Calculated properties

formula, symmetry, system, functional, remark, result, expt.
GaN6Sc4Y, P4mm, -, DFT-PBEsol, -, mean atomic volume 11.6 Å³/atom, -
Pd2SSeTe2, P3m1, P3m1 atomic arrangement with 25% mixed pairs, PET-OMat-S (machine-learned potential), doubtful: it includes the strain energy of another functional's geometry, total energy minus that of the P3m1 configuration in which 50% of pairs are unlike 28.82 meV atom⁻¹, -
Ag5InSbSn, Pmm2, -, DFT (LDA), -, electronic DOS in a window of about ±0.2 eV centered on the Fermi energy 0.305 states/eV per atom, -
O2Si, P6322, +2.4% biaxial (10-10) strain at constant perpendicular cell length, HSE06@PBE, -, calculated minimum direct band gap 7.142 eV, "unstrained O2Si (P42/mnm): optical gap 8.75 eV (single crystal, 290 K, optical absorption threshold)"
In3GaAl2N6, P3m1, +1.5% biaxial strain in the (10-10) plane, DFT-r2SCAN, -, mean atomic volume 13.4 Å³/atom, -
Co3Pd2Ni2, R3m, -0.8% biaxial strain in the (0001) plane, DFT-PBE, -, electronic DOS in a window of about ±0.2 eV centered on the Fermi energy 1.288 states/eV per atom; spin polarization near the Fermi level -71.56 %; highest spin magnetic moment among all atomic sites 1.858 μ_B; E_strain 1.912 meV atom⁻¹; direction-averaged in-plane stress σ_ip (positive for tension) -3.248 GPa, -
InNbO2S2, P21, -, DFT-PBEsol, -, calculated minimum direct band gap 1.760 eV, -
HfNiPZr, P21/m, -, DFT-PBE, -, a-axis length 5.237 Å; unit cell dimension b 3.617 Å; length of lattice vector c 7.441 Å; theoretical density 9.024 g/cm³; mean NN distance 2.495 Å; lattice angle β of the conventional cell 110.2 deg, -
orthorhombic Br3CsSn, Pnma, -, LAK, -, harmonic mean of the directional hole effective masses 1.209 m₀, -
ScOs2, P63/mmc, +1.5% uniaxial strain along [1-100], PET-OMat-S (machine-learned potential), -, E_strain 1.885 meV atom⁻¹; applied uniaxial stress (σ > 0 for tension) 2.408 GPa, -
AsClMgZn, -, "sheet, ε_biax = -0.5% in plane", DFT-HSE06, doubtful, valence band maximum below the vacuum level 5.08 eV, -
MoO6W, P4mm, -, DFT-r2SCAN, doubtful, CBM effective mass 0.26 m₀, -